Computed values

ordered PtSi₀.₇₅Ge₀.₂₅ (space group No. 6), +1.5% biaxial strain in the (001) plane | PBE | electronic density of states near the Fermi level (within about 0.2 eV): 0.254 states/eV per atom | strain energy: 4.925 meV atom⁻¹ | half-trace of the in-plane stress tensor (compression negative): 3.314 GPa
ordered In₀.₄Al₀.₆P₀.₈As₀.₂ (space group No. 160) | revTPSS (remark: doubtful: it includes the strain energy of another functional's geometry) | formation energy: -0.4 eV/atom
Br₂Cu₃I (space group No. 164) | GFN1-xTB (tight binding) | lowest optical-branch frequency at the BZ center (negative for an imaginary mode): 48.18 1/cm
LiNbO3-type LiO₃Ta | PBEsol | formation energy: -2.8 eV/atom; vs experiment: formation enthalpy = -1416 kJ/mol (rhombohedral, powder, 298 K, oxide melt solution calorimetry with thermochemical cycle)